Computed values

At the PET-MAD-S 1.6 (machine-learned potential) level, ferruccite (NaBF4) (Cmcm) shows a formation energy from the elements of -3.20 eV per atom. Measurements on it find a formation enthalpy of -1844 kJ/mol.

According to r2SCAN, Li2MgSiS4 (I-4) (+2% biaxial strain in the (001) plane) has a mean atomic volume of 20.4 A^3/atom.

According to PBEsol, W18O49 (P2/m) has a mean atomic volume of 13.2 A^3/atom. Measurements on it find a volume of 13.16 Å³/atom (diffraction).

At the BLYP level, antiperovskite Ti₃AlN (+2.4% uniaxial strain parallel to [001]) shows a mean atomic volume of 14.5 A^3/atom.

According to vdW-DF2, Ta₃Zr₂Fe₂ (C2/m, no. 12) ((001) biaxial strain, ε∥ = +2.4%, ε⊥ = 0) has a near-Fermi-level density of states (DOS, window half-width ≈ 0.2 eV) of 1.013 states/eV per atom.

At the SevenNet-l3i5 (machine-learned potential) level, Cd₃In (Pm-3m, no. 221) shows a mean atomic volume of 24.2 A^3/atom.

At the PBEsol level, MgGe2O5 (Cmcm) shows a formation energy from the elements of -2.01 eV per atom.

According to PBEsol, Si₅C₂Sn₃ (Cm, no. 8) (-1% uniaxial strain parallel to [010]) has a near-Fermi-level density of states (DOS, window half-width ≈ 0.2 eV) of 0.188 states/eV per atom.

At the PBEsol level, BiNi2GaO6 (R3) (-2.4% biaxial strain in the (11-20) plane) shows a near-Fermi-level density of states (DOS, window half-width ≈ 0.2 eV) of 0.351 states/eV per atom, a spin polarization ratio near the Fermi energy of -24.41 %, a largest on-site spin moment of 1.061 μ_B, an E(ε) − E(0) of 9.010 meV/atom and a mean in-plane stress σ∥ (positive = tensile) of -5.808 GPa.

At the PBEsol+DMFT level, MnPd₅P (P4/mmm, no. 123) (keeping the MnNi₅P lattice) shows a highest long-lived on-site d-electron moment in the paramagnetic (PM) phase of 3.711 μ_B and a largest instantaneous d-electron local moment of 3.837 μ_B.

According to WC, TaAu₂Pd (Pmmn, no. 59) has a mean atomic volume of 16.3 A^3/atom.

At the r²SCAN+D3(BJ) level, CuClI (P-1) (-0.75% uniaxial strain along [100]) shows a longest Cl–neighbour distance in the first coordination sphere of 2.311 angstrom and an average transverse strain of 0.116 %.